First-principles data

monoclinic ScCu$_{2}$InO$_{4}$ (scandium copper indium oxide) (C2/m, no. 12); B3LYP; calculated energy gap 3.08 eV
tetragonal ordered Sc$_{0.5}$In$_{0.5}$N (P4/mmm, no. 123); PET-MAD-S 1.6 (machine-learned potential); enthalpy of formation -1.05 eV/atom
orthorhombic Ag1 Ge1 Li1 O3 (Pmm2, no. 25), -0.5% uniaxial strain parallel to [001]; HSE06@PBE; calculated E$_{g}$^dir 2.548 eV
zinc-blende gallium phosphide; SCAN; calculated energy gap 1.84 eV; vs measured: band gap 2.25 eV (zincblende, 300 K)
rhombohedral ordered MgGe$_{0.5}$Si$_{0.5}$O$_{3}$ (R3, no. 146); DFT (r2SCAN); lattice parameter a 4.842 Å; lattice parameter c 13.62 Å; crystallographic density D$_{x}$ 4.417 g cm⁻³; mean nearest-neighbour distance 1.847 Å
orthorhombic ordered AlP$_{0.75}$As$_{0.25}$ (Pmm2, no. 25); DFT (LDA); static dielectric constant κ 10.7
hexagonal ordered Na$_{0.5}$Li$_{0.5}$S (P6$_{3}$/mmc, no. 194), +1.6% [1$\bar{1}$00] uniaxial strain, lateral dimensions fixed; RPBE; calculated energy gap 1.11 eV
orthorhombic TiMo$_{3}$S$_{8}$ (titanium molybdenum sulfide) (Imm2, no. 44); GFN1-xTB (tight binding) (remark: doubtful: it relaxed to a cell whose proportions differ from the given one's by over 8%); N(E) within ~0.4 eV of E$_{F}$ 0.400 states/eV per atom
hexagonal YScO$_{3}$ (yttrium scandate) (P6$_{3}$/mmc, no. 194), +2.4% (10$\bar{1}$0) biaxial strain, out-of-plane dimension fixed; DFT (PBE); mean nearest-neighbour distance 2.141 Å; minimum distance from O to its nearest neighbors 2.079 Å; maximum first-shell O–neighbour separation r$_{max}$ 2.348 Å
tetragonal Mn (manganese) (I4/mmm, no. 139), at 6 GPa; PET-OMat-S (machine-learned potential); average volume per atom 10.6 Å^3/atom; vs measured: Mn (I-43m) at ambient pressure: volume 12.20 Å³/atom (diffraction)
trigonal ordered Cd$_{0.5}$Zn$_{0.5}$S (P3m1, no. 156); hybrid DFT (HSE06); calculated E$_{g}$^dir 2.526 eV
triclinic ordered GeS$_{0.25}$Se$_{0.75}$ (P$\bar{1}$, no. 2); DFT (LDA); electron band mass 0.25 m₀
orthorhombic As1 B1 C2 (Pmm2, no. 25); DFT (PBEsol); crystallographic density D$_{x}$ 4.962 g cm⁻³; mean nearest-neighbour distance 1.751 Å; lattice parameter a 2.930 Å; b-axis lattice constant 2.941 Å; lattice parameter c 4.263 Å; mean bond length between the As site and its 4 nearest neighbours 1.952 Å
cubic intermetallic PtFeNiAl (F$\bar{4}$3m, no. 216); DFT (PBE); net magnetization 0.85 μ_B/atom
monoclinic ordered Mg$_{0.25}$Zn$_{0.75}$O (Pm, no. 6), at 2 GPa; MACE-MPA-0+D3(BJ) (machine-learned potential); average volume per atom 11.9 Å^3/atom
cubic Pb$_{2}$TlTaO$_{6}$ (lead thallium tantalum oxide) (Fm$\bar{3}$m, no. 225); DFT (PBE); electron band mass 0.28 m₀